Simulation summary

Sr2FeAuO6 (R-3), (11-20) surface, 5.6 Å film; DFT-HSE06 (remark: not the ground state); electron affinity: 5.32 eV
NiNaO$_{6}$I (#149); DFT-HSE06; volume: 12.3 Å³/atom
Bi$_{2}$Pd$_{5}$Sr(0 0 1) (#71), slab thickness = 17.2 Å; DFT-r2SCAN; density of states within about 0.2 eV of the Fermi level: 0.587 states/eV per atom
SrTiO3 (P21/m), (010) surface, 5.8 Å film; WC; ionization energy: 4.71 eV; vs observed: SrTiO3 (cubic perovskite, Pm-3m): ionisation energy 7.5 eV ((001) face, photoelectron spectroscopy)